Simulation summary

orthorhombic PtVO4 (Cmmm, no. 65)
functional: r2SCAN+U
average volume per atom: 10 Å3/atom

orthorhombic Ti3AsN (Cmcm, no. 63)
functional: r2SCAN
average volume per atom: 13 Å3/atom

monoclinic Y5Se7 (C2/m, no. 12)
functional: r2SCAN+rVV10
average volume per atom: 26 Å3/atom

tetragonal LiCeF5 (I41/a, no. 88)
functional: r2SCAN+rVV10
average volume per atom: 12 Å3/atom

V5P2N (Pbam)
functional: r2SCAN
average volume per atom: 11 Å3/atom

orthorhombic Cs2Sn2O3 (Pnma, no. 62)
functional: r2SCAN+rVV10
average volume per atom: 26 Å3/atom
expt.: volume = 26.63 Å³/atom (diffraction)

monoclinic Mg7Si8O22(O2) (C2/m, no. 12)
functional: r2SCAN
average volume per atom: 12 Å3/atom

rhombohedral Y4N3S (R-3m, no. 166)
functional: r2SCAN
average volume per atom: 16 Å3/atom